First-principles data

barium nickel copper arsenide (Ba2NiCuAs2) (P-6m2)
functional: r2SCAN
formation energy: -0.86 eV atom⁻¹

NiAuSn2 intermetallic (P-3m1)
functional: r2SCAN+rVV10
atomic volume: 19.3 Å³ per atom

calcium vanadium oxide (CaV2O5) (Pmmn)
functional: PBEsol
formation energy: -2.66 eV atom⁻¹

CaGeF6 (Fm-3m)
functional: HSE06
ρ_calc: 2.817 g/cm3
mean nearest-neighbor separation: 1.856 Å
lattice constant a: 8.115 Å
mean distance d_avg of the 6 nearest atoms from the Ge site: 1.799 Å
lab value: a = 7.96 Å (ordered ReO3 type, high-temperature form, at or above 390 K)

HfRb2ClBr5 (I4mm)
functional: PBEsol
atomic volume: 32.5 Å³ per atom

lead cadmium tin antimonide (PbCdSn2Sb4) (I-4)
functional: r2SCAN-L
electronic density of states near the Fermi level (within about 0.2 eV): 0.314 states/eV per atom

Au2GeSe3 (Cc)
functional: HISS
conduction-band effective mass: 0.73 m₀

zinc telluride (P6422), -1.2% biaxial strain parallel to (11-20)
functional: WC
atomic volume: 24.6 Å³ per atom
lab value: unstrained ZnTe (F-43m): volume = 28.22 Å³/atom (diffraction)

cadmium aluminum nitride (CdAl3N) (Pm-3m)
functional: MACE-MPA-0 (machine-learned potential)
remark: without LO-TO splitting
highest-frequency Γ mode without LO–TO splitting: 660 1/cm

GaAsS4 (I-4)
functional: r2SCAN+D4
lowest ω_opt(Γ) (< 0 if imaginary): 96.13 1/cm
mean clamped-ion dielectric constant: 5.600
direction-averaged n(0): 2.366
double refraction (ne − no): 0.072

sodium thallium sulfide (NaTlS) (P3m1)
functional: MACE-MPA-0 (machine-learned potential)
bulk modulus: 15 GPa

TaZr2CN (C2), lattice fixed to that of Zr2VCN
functional: PBEsol
electron-phonon coupling strength λ: 0.289
300 K electron mean free path: 7.782 nm